Computed values

crystal; space group; method; volume [Å³/atom]; expt.
MnAs; P63/mmc; r2SCAN meta-GGA; 17.8; MnAs (Pnma): volume = 16.73 Å³/atom (diffraction)
Cs18O4Te3; P21/m; r²SCAN+rVV10; 49.3; -
CdI2-type palladium ditelluride; -; r2SCAN meta-GGA; 25.1; volume = 23.90 Å³/atom (113 K, diffraction)
SrLa₂Bi₃; P-3m1, No. 164; r²SCAN+rVV10; 37.3; -
LiNb₆O₁₂; P-1, No. 2; r2SCAN meta-GGA; 11.3; -
In2Zr6P3S6; C2/m; r2SCAN meta-GGA; 22.5; -
Zr3Ni5Pt4; C2/m; r2SCAN meta-GGA; 14.5; -
NH4CsAg2Cd2I8; P222; r²SCAN+rVV10; 31.5; -
CsLaSi₄; P-3m1, No. 164; r2SCAN meta-GGA; 25.7; -
2H-niobium(IV) sulfide; -; r2SCAN meta-GGA; 20.5; -
Bi₂Se; P-3m1, No. 164; r²SCAN+rVV10; 31.8; -
AgAuSe; C2/m, No. 12; r2SCAN meta-GGA; 22.3; -
La₂Y₅Hf₆N₁₅; C2/m, No. 12; r2SCAN meta-GGA; 13.8; -
Zn7PdTa16O48; Cmmm; r²SCANh; 11.5; -
LiGdHg16Be2Se20; P-4; HSEsol; 26.8; -
Mn2MoN3; P63/mmc; r2SCAN meta-GGA; 9.7; -